{"formula": "HfTiSi2", "sg": "Pmc21", "case": "-1.5% biaxial strain in the (001) plane", "xc": "CHGNet 0.3.0 (machine-learned potential)", "volume per atom [Å^3/atom]": 16.0}
{"formula": "HgI4Na2", "sg": "I-4", "case": "+1% biaxial strain parallel to (001)", "xc": "PET-OMat-S (machine-learned potential)", "strain energy per atom [meV per atom]": 0.208, "avg. in-plane stress (+ = tension) [GPa]": 0.071}
{"formula": "GaSe", "case": "2D form, +1.6% in-plane biaxial strain", "xc": "PBEsol", "lowest optical phonon frequency at Γ (imaginary shown as negative) [1/cm]": 53.25}
{"formula": "As2CuGaRb", "sg": "P-4m2", "xc": "PBEsol", "remark": "doubtful", "DOS within ~0.2 eV of E_F [states/eV per atom]": 0.194}
{"formula": "SrBaHfTiO6", "sg": "P4/mmm", "xc": "MACE-MPA-0 (machine-learned potential)", "remark": "without LO-TO splitting", "highest optical phonon frequency at Γ [1/cm]": 771}
{"formula": "C4LuRu6Y", "sg": "P6/mmm", "case": "+1.5% biaxial strain parallel to (0001)", "xc": "SevenNet-l3i5 (machine-learned potential)", "strain energy per atom [meV per atom]": 7.562, "avg. in-plane stress (+ = tension) [GPa]": 6.380}
{"formula": "Hf3S3SeTe2", "sg": "P31m", "case": "uniaxially strained by -2% along [11-20]", "xc": "PBE+D3(BJ)", "lattice parameter a [Å]": 6.417, "unit-cell edge length c [Å]": 6.204, "calculated density [g cm⁻³]": 7.338, "avg. NN distance r_NN [Å]": 2.611, "shortest S–neighbor distance in the first coordination shell [Å]": 2.516, "longest center-to-vertex distance in the S coordination polyhedron [Å]": 2.538}
{"formula": "rhodochrosite (CMnO3)", "case": "+1% strain along the [11-20] axis, no transverse cell relaxation", "xc": "PBEsol", "avg. NN distance r_NN [Å]": 1.468, "shortest Mn–neighbor distance in the first coordination shell [Å]": 2.166, "longest center-to-vertex distance in the Mn coordination polyhedron [Å]": 2.183}
{"formula": "BaPbSn2O6", "sg": "I4mm", "xc": "PBEsol", "remark": "doubtful", "directionally averaged hole effective mass (harmonic mean) [m_0]": 1.214}
{"formula": "MnNiO5Sr2", "sg": "Ima2", "xc": "PBE+U", "formation energy per atom [eV/atom]": -2.25}
{"formula": "CuAu-type As2GaIn", "xc": "LAK", "volume per atom [Å^3/atom]": 26.9}
{"formula": "MgO", "sg": "Fm-3m", "xc": "r2SCAN", "directionally averaged hole effective mass (harmonic mean) [m_0]": 0.892}
{"formula": "GePb3", "sg": "C2/m", "xc": "PBE", "formation energy per atom [eV/atom]": 0.11}
{"formula": "AlCuTi2", "sg": "P4/mmm", "xc": "PET-OMAD-S (machine-learned potential)", "remark": "without LO-TO splitting", "highest optical phonon frequency at Γ [1/cm]": 306}
{"formula": "Fe4PtNi3", "sg": "I4/mmm", "xc": "PBEsol", "magnetization M [μB/atom]": 1.60}
{"formula": "cristobalite-type BPO4", "sg": "I-4", "case": "+2.25% biaxial strain in the (001) plane", "xc": "r2SCAN", "volume per atom [Å^3/atom]": 10.9, "measured": "unstrained BPO4 (I-4): volume 10.38 Å³/atom (diffraction)"}
{"formula": "BCuGaS4", "sg": "I-4", "xc": "MACE-MPA-0 (machine-learned potential)", "remark": "without LO-TO splitting", "highest optical phonon frequency at Γ [1/cm]": 544}
{"formula": "AgCu5Sn2", "sg": "Pm", "case": "-1% biaxial strain parallel to (010)", "xc": "PBEsol", "lattice parameter a [Å]": 4.821, "cell length b [Å]": 4.399, "unit-cell edge length c [Å]": 5.478, "calculated density [g cm⁻³]": 9.478, "avg. NN distance r_NN [Å]": 2.628, "shortest Ag–neighbor distance in the first coordination shell [Å]": 2.655}
{"formula": "ClI3In4", "sg": "P3m1", "xc": "HSE06@PBE", "calculated E_g^dir [eV]": 1.843}
{"formula": "AlGaNP", "sg": "Cm", "case": "-1% biaxial strain parallel to (010)", "xc": "HSE06@PBE", "calculated bandgap [eV]": 1.07}
{"formula": "AlIn3P4", "sg": "Cm", "case": "uniaxially strained by -2.4% along [001]", "xc": "r2SCAN", "calculated bandgap [eV]": 1.56, "measured": "AlIn3P4 (alloy, P63mc): band gap 2.05 eV (nanostructure, 300 K, cathodoluminescence)"}
{"formula": "AsIn4P3", "sg": "R3m", "case": "-2% biaxial strain parallel to (0001)", "xc": "PBEsol", "perpendicular strain ε_⊥ along the (0001) normal [%]": 1.252}
{"formula": "GaN3Sc2", "sg": "C2/m", "xc": "PET-OMAD-S (machine-learned potential)", "volume per atom [Å^3/atom]": 10.6}
{"formula": "Al3Mo12Ni", "sg": "Pmmm", "xc": "PBE", "calculated gap between occupied and unoccupied bands at the sampled k-points (may overestimate the band gap, reported as 0 below 0.1 eV) [eV]": 0.00}